formula, space group, case, theory, remark, result, experiment
TaHf2Se4Te2, P3m1, "uniaxial strain ∥ [1-100]: +1%, transverse dimensions constant", HSEsol+SOC, -, theoretical band gap 0.00 eV, -
Sn3AgLa2, Cm, -, r2SCAN, -, mean distance from the Sn site to its 10 nearest neighbours 3.314 Å, -
PtCu2Ni, P4/mmm, -, PBEsol, -, density of states within about 0.2 eV of the Fermi level 1.312 states/eV per atom; mean Fermi velocity 2.637 10⁵ m/s; shear modulus (Hill average) 70.08 GPa; Young's modulus (Hill average) 189.5 GPa; elastic constant C11 269.9 GPa; elastic constant C12 188.8 GPa, -
K3Cu3P2, R-3m, -, r2SCAN+D4, -, formation energy -0.37 eV per atom, -
RhMnCaP2, I-4m2, +0.5% uniaxial strain parallel to [100], MACE-MPA-0 (machine-learned potential), without LO-TO splitting, highest zone-center phonon 320 cm⁻¹, -
In2Mg2I3BrCl2, Fmmm, -, HSE06, -, theoretical band gap 2.92 eV, -
Au3Pd, Imm2, -, PET-MAD-S 1.6 (machine-learned potential), -, highest zone-centre vibration of the computed cell 159.9 cm⁻¹; energy of mixing from Pd and Au in the P63/mmc structure -59.09 meV/atom, -
Ta2Si, I4/mcm, +1.5% biaxial strain in the (001) plane, HSE06, -, theoretical band gap 0.00 eV, "unstrained Ta2Si (I4/mcm): band gap 0 eV (metallic, no gap)"
S, Cmcm, external pressure of 8 GPa, rVV10, -, lowest optical phonon at the zone centre (negative if imaginary) 104.5 cm⁻¹, -
AuMgRbS2, Cmme, -, r2SCAN, -, lowest optical phonon at the zone centre (negative if imaginary) 21.45 cm⁻¹, -
WTi2Zr, P4/mmm, -, PET-OMat-S (machine-learned potential), -, bulk modulus 109 GPa, -
Zn2Cd3Se4Te, Cm, external pressure of 2 GPa, HSE06, -, theoretical smallest direct gap 1.625 eV, -
Ir2HfSi2, I4/mmm, -, HSE06, -, volume 15.2 Å³ per atom, -
ScAlN2, P4/mmm, -0.8% biaxial strain in the (001) plane, N12, -, "energy relative to the unstrained cell 2.008 meV/atom; mean in-plane stress, positive in tension -3.986 GPa", -
SrCaAu2As2, Imm2, -, PBEsol, -, shear modulus (Hill average) 33.10 GPa; Young's modulus (Hill average) 85.09 GPa; highest zone-centre vibration of the computed cell 210.9 cm⁻¹; Poisson's ratio (Hill average) 0.285; longitudinal speed of sound in a polycrystal 3.689 km/s; transverse speed of sound in a polycrystal 2.022 km/s, -
Al4GaN5, I-4, -, HISS, doubtful, electron effective mass 0.37 electron masses, -
BaNiSi, P4/nmm, -, PBEsol+DMFT, -, largest lasting moment of a d shell in the paramagnet 0.064 μB; largest instantaneous moment of a d shell 0.979 μB; mass enhancement of the quasiparticles 1.101, -
Hg2Cd4Se4TeS, Cm, -, r2SCAN+rVV10, -, volume 28.9 Å³ per atom, -
orthorhombic BeSiN2, Pna21, biaxially strained by +1.6% in the (001) plane, r2SCAN, -, volume 8.6 Å³ per atom, unstrained BeSiN2 (Pna21): volume 8.36 Å³/atom (diffraction)
Tl2ZnMgF6, Fm-3m, -, HSE06, -, theoretical band gap 5.16 eV, -
CdZnSSe, Cm, biaxially strained by +0.5% in the (001) plane, PBEsol, doubtful, static dielectric constant 10.1, -
Co3PdGeSi3, R3, -, PBEsol, -, formation energy -0.51 eV per atom, -
A15 IrNb3, -, "(001) plane strained biaxially by +1%, remaining dimensions unchanged", PBEsol, -, lowest optical phonon at the zone centre (negative if imaginary) 106.2 cm⁻¹, -
Zn2Cd2STe3, Amm2, -, LDA, doubtful: the gap is so narrow that the bands may be inverted, electron effective mass 0.06 electron masses, -